Within PBEsol+D3(BJ), antifluorite Li2S (space group Fm-3m) is found to have a volume of 14.6 Å³/atom. Experimentally, it has a volume of 15.62 Å³/atom (diffraction). Within r²SCAN, Sn substituting for As (9-fold site) in CaRh6As4 (space group P-6m2) (1 in 12) is found to have a lattice constant a of 7.275 Å, a lattice constant c of 3.780 Å, a mean distance from the doped site to its 9 nearest neighbours of 2.631 Å and a change in volume per atom of 1.507 %. Within r²SCAN, Ti5MoSe8 (space group Pm) (intermediate defect pair) is found to have a lattice constant a of 9.696 Å, a lattice constant b of 7.110 Å, a lattice constant c of 9.888 Å and a shortest distance between the two Mo atoms of 3.555 Å. Within HSEsol, the (11-20) InGa4N2As3 surface (space group R3m) (thickness t = 3.7 Å) (remark: doubtful: it includes the strain energy of another functional's geometry) is found to have a surface energy of 0.11 J/m2. Within optB88-vdW, a neutral manganese-on-hafnium antisite defect (Mn_Hf) in ordered Hf0.5Ti0.5Mn2 (space group F-43m) (24-atom simulation cell, with respect to the elemental phases) (remark: doubtful: it includes the strain energy of another functional's geometry) is found to have a formation energy of 1.54 eV. Within HISS, the (0 0 1) molybdenum disilicide surface (space group Pnma) (thickness t = 4.2 Å) is found to have a calculated band gap of 0.00 eV. Within r2SCAN+D3(BJ), indium at the tungsten position (In_W) in TaWS2Se2 (space group P3m1) (1 of 4 replaced) is found to have a density of states within about 0.4 eV of the Fermi level of 0.511 states/eV per atom. A free-standing 2D crystal of CuAsSe2 (space group Pnma) (1L) was studied in HSE12s+SOC, where its calculated band gap equals 0.47 eV. Within BLYP, LaYCu4O8 (space group I-4) (remark: doubtful: the run may have ended in a false, metastable or unconverged electronic or spin state) is found to have a density of states within about 0.4 eV of the Fermi level of 0.443 states/eV per atom and a largest spin moment on one atom of 0.000 μB. Within vdW-DF3-opt1, the (0 0 1) Ti2V3C4 surface (space group C2/m) (thickness t = 19.0 Å) is found to have a work function of 3.35 eV. Within HSE06, lead at the copper position (Pb_Cu) in Cu2CdSnSeTe3 (space group Cm) (1 of 8 replaced) (remark: doubtful) is found to have a calculated widest gap near the Fermi level of 0.440 eV. Within SevenNet-l3i5 (machine-learned potential), Sr2Mn4Si3Ge (space group Amm2) (remark: doubtful: it relaxed to a cell whose proportions differ from the given one's by over 8%) is found to have a bulk modulus of 60 GPa. Within r²SCAN, FeMo3B4 (space group Pm) is found to have a calculated band gap of 0.00 eV. Ir4Ni2Pd3 (space group Immm) was studied in LDA (VWN), where its calculated band gap equals 0.00 eV. Within HSE06, the (11-20) CoPdNi4 surface (space group P3m1) (thickness t = 3.8 Å) (remark: doubtful: the run may have ended in a false, metastable or unconverged electronic or spin state) is found to have a density of states within about 0.2 eV of the Fermi level of 0.311 states/eV per atom, a spin polarisation near the Fermi level of -19.35 % and a largest spin moment on one atom of 2.274 μB. Within HSE06, the (11-20) CoAuSn6 surface (space group R-3) (thickness t = 12.6 Å) is found to have a work function of 4.17 eV. the (0 1 0) lithium cyanide surface (space group Pnma) (thickness t = 9.1 Å) was studied in HSE06, where its calculated band gap equals 7.51 eV. Within optB88-vdW, zinc at the silicon position (Zn_Si) in dihafnium silicide (space group I4/mcm) (1 of 8 replaced) is found to have a density of states within about 0.4 eV of the Fermi level of 0.629 states/eV per atom. Within r²SCAN, the (1 0 1) BaCo2N2 surface (space group I4/mcm) (thickness t = 5.0 Å) is found to have a calculated band gap of 0.00 eV. Within PBEsol, Ti4AlGeN2 (space group P-6m2) is found to have a bulk modulus of 174 GPa. Within PET-MAD-S 1.6 (machine-learned potential), Sr2IrN2 (space group I4/mmm) (remark: without LO-TO splitting) is found to have a highest zone-center phonon of 817 cm-1. Within MACE-MPA-0 (machine-learned potential), the (0 0 1) MgGaAs surface (space group C2) (thickness t = 7.5 Å) (remark: doubtful) is found to have a surface energy of 0.35 J/m2. The (100) surface of PtPd6Au2 (space group C2/m) (12.5 Å film) was studied in r²SCAN, where its calculated band gap equals 0.00 eV. Within optPBE-vdW, nickel at the palladium position (Ni_Pd) in PdAu7 (space group Fm-3m) (1 of 4 replaced) is found to have a density of states within about 0.4 eV of the Fermi level of 0.371 states/eV per atom. The neutral selenium vacancy (V_Se) (site 2 of 2) in Y4SiSe3 (space group I4/mmm) (32-atom supercell) was studied in AM05, where its density of states within about 0.4 eV of the Fermi level equals 0.381 states/eV per atom. The neutral magnesium vacancy (V_Mg) in ordered Ba1.5Ca0.5Mg (space group P4/mmm) (24-atom supercell) was studied in HSEsol, where its density of states within about 0.4 eV of the Fermi level equals 1.003 states/eV per atom. Ca3Au2Zn2Sb4 (space group P-3m1) was studied in r²SCAN, where its lattice constant a equals 4.587 Å and its lattice constant c equals 15.55 Å. Within PBEsol, nitrogen at the carbon position (N_C) (next to 3 Mo and 3 Ta) in Ta3MoC2 (space group P3m1) (1 of 8 replaced) is found to have a density of states within about 0.4 eV of the Fermi level of 0.354 states/eV per atom. delafossite PdCoO2 was studied in r2SCAN-L, where its density of states within about 0.4 eV of the Fermi level equals 0.227 states/eV per atom. The neutral hafnium vacancy (V_Hf) (site 1 of 2) in Hf3PtSe8 (space group C2/m) (36-atom supercell) was studied in evGW@r2SCAN (remark: doubtful: the step to a band edge, which was taken from another method's bands, may not hold here), where its calculated widest gap near the Fermi level equals 0.879 eV and its calculated gap between filled and empty levels equals 0.879 eV. Mg2Ta2O7 (space group P-1) was studied in PBEsol, where its bulk modulus equals 112 GPa. Within PBEsol, Pb substituting for Sn in Ba5Ga5Sn (space group P-6m2) (1 in 4) (remark: doubtful) is found to have a density of states within about 0.4 eV of the Fermi level of 0.417 states/eV per atom.